Calculated properties

formula	space group	system	observed	method	remark	result
C11b NbSi2	-	(001) surface, t_film = 4.1 Å	-	LDA	-	mean distance to the nearest neighbour 2.470 Å; distance between the film's outermost nuclei 2.411 Å; shortest distance between two atoms 2.411 Å
VSnS4	C2/m, No. 12	-	-	rVV10	-	magnetic moment 0.12 μB per atom
Ti5Ge3	P63/mcm, No. 193	neutral native germanium interstitial, supercell of 32 atoms, under titanium-rich conditions	-	PBE	doubtful: it includes the strain energy of another functional's geometry	formation energy 1.92 eV
r-BN	R3m, No. 160	sheet, 3 monolayers	BN (hexagonal (layered), P63/mmc): smallest direct gap = 6.42 eV (film, 300 K, photocurrent excitation spectroscopy)	LDA	-	computed smallest direct gap 4.222 eV
B1 CdO	-	(001) surface, t_film = 11.9 Å	-	PBE	-	work function 5.00 eV
PbSnSTe	R3m, No. 160	-	-	HSE06	-	computed widest gap near the Fermi level 0.688 eV; computed gap between filled and empty levels 0.688 eV
BaSrTi2O6	P4mm, No. 99	neutral missing oxygen atom (site 2 of 4), relative to the pure elements, supercell of 30 atoms	-	PBEsol	-	formation energy 5.29 eV
KPbP	Imma, No. 74	-	-	r²SCAN	-	volume 27.9 Å³ per atom
1T-HfSe2	P-3m1, No. 164	sheet, 2 monolayers	bulk HfSe2 (P-3m1): band gap = 1.1 eV	LDA (VWN)	-	computed band gap 0.29 eV
K2NiF4-type Sr2TiO4	-	(001) surface, t_film = 12.5 Å	-	WC	-	ionization energy 3.59 eV
beta-MoB2	R-3m	(11-20) surface, 9.1 Å film	-	PBEsol	-	density of states within about 0.2 eV of the Fermi level 0.438 states/eV per atom
NiFe	Fmmm, No. 69	neutral missing nickel atom (next to 7 Fe and 5 Ni), 32-atom host supercell	-	r²SCAN	-	density of states within about 0.4 eV of the Fermi level 0.709 states/eV per atom; spin polarisation near the Fermi level -61.30 %; net spin moment of the cell 54.8 μB; largest spin moment on one atom 2.998 μB